Crystal & Space group & Theory & Remark & Result & measured \\
\hline
TiNb$_4$MoGa$_2$ & P$\bar{4}$m2 & r²SCAN & - & mass density 8.16 g/cm^3; formation energy ΔE$_{cp}$ relative to the most competing phases 107 meV per atom; E$_{coh}$ per atom 5.46 eV/atom; DOS at E$_F$ 1.24 per eV per atom & - \\
Y$_3$S$_4$ & I4/mmm & r2SCAN, from the Fermi surface & - & ⟨ω$_p$⟩ 3.73 eV & - \\
CdAlGe$_3$Si$_3$AsS & R3m & r²SCAN & without scattering by electrons; metallic, and in good metals electrons carry most of the heat; the lattice part leaves out scattering by electrons, so may be too high & aa component of the lattice thermal conductivity tensor at 300 K (BTE with r2SCAN force constants) 22.74 W/mK; BTE-calculated b-direction phonon thermal conductivity κ$_{ph}$ at 300 K in r2SCAN 22.74 W/mK; c-axis phonon thermal conductivity κ$_{ph}$ at T = 300 K (Boltzmann transport equation, r²SCAN meta-GGA) 6.52 W/mK; κ$_L$ (avg., isotopically pure, 300 K, r2SCAN-BTE) 20.76 W/mK; r2SCAN Boltzmann-transport lattice thermal conductivity κ$_l$ along the best-conducting direction at 300 K 22.74 W/mK & - \\
BaAl$_2$Si$_2$ & I4/mmm & PBEsol & - & V/N 21.3 A^3/atom & BaAl2Si2 (Pnma): volume 23.16 Å³/atom (298 K, diffraction) \\